Computed values

At the r²SCAN level, Al<sub>5</sub>Ni<sub>2</sub>La [Immm, No. 71] shows an atomic volume of 17 Å³/atom.
According to GGA-PBEsol, IrSc<sub>6</sub>Te<sub>2</sub> [P-62m, No. 189] has an atomic volume of 21 Å³/atom.
At the GGA-PBEsol level, Ca4Cu3IrN4 [Cmmm] shows an atomic volume of 15 Å³/atom.
According to r2SCAN+rVV10, V3RhH [P42/mmc] has an atomic volume of 11 Å³/atom.
At the HSE level, Ag<sub>4</sub>P<sub>2</sub>S<sub>7</sub> [C2/c, No. 15] shows an atomic volume of 22 Å³/atom. As measured, it has a volume of 21.02 Å³/atom (diffraction).
At the r²SCAN level, Be<sub>2</sub>LaN<sub>2</sub> [I4/mcm, No. 140] shows an atomic volume of 12 Å³/atom.
According to r²SCAN, Sc2Tc3Ru [R-3m] has an atomic volume of 17 Å³/atom.
According to r²SCAN, TmSF [P6<sub>3</sub>/mmc, No. 194] has an atomic volume of 19 Å³/atom.
At the r²SCAN level, YCsO<sub>2</sub> [P6<sub>3</sub>mc, No. 186] shows an atomic volume of 19 Å³/atom.
According to r2SCAN+rVV10, CsCuO [Cmcm] has an atomic volume of 25 Å³/atom. Experiment gives it a volume of 25.60 Å³/atom (diffraction).
At the r²SCAN level, Ti2Nb7S [Amm2] shows an atomic volume of 17 Å³/atom.
At the r2SCAN+rVV10 level, NaCu3Se2 [C2/m] shows an atomic volume of 18 Å³/atom.
At the r2SCAN+D4 level, Bi<sub>3</sub>LuO<sub>6</sub> [R3, No. 146] shows an atomic volume of 15 Å³/atom.
At the r²SCAN level, AgCaAs [P-62m, No. 189] shows an atomic volume of 21 Å³/atom. Experimentally, it has a volume of 21.32 Å³/atom (diffraction).
At the r2SCAN+rVV10 level, 3R-copper(I) aluminate shows an atomic volume of 10 Å³/atom. In experiments on CuAlO2 (R-3m), the volume is 10.04 Å³/atom (diffraction).
At the r²SCAN level, Sn<sub>2</sub>Zn<sub>2</sub>Ba [P4/nmm, No. 129] shows an atomic volume of 26 Å³/atom. Measurements on it find a volume of 24.92 Å³/atom (diffraction).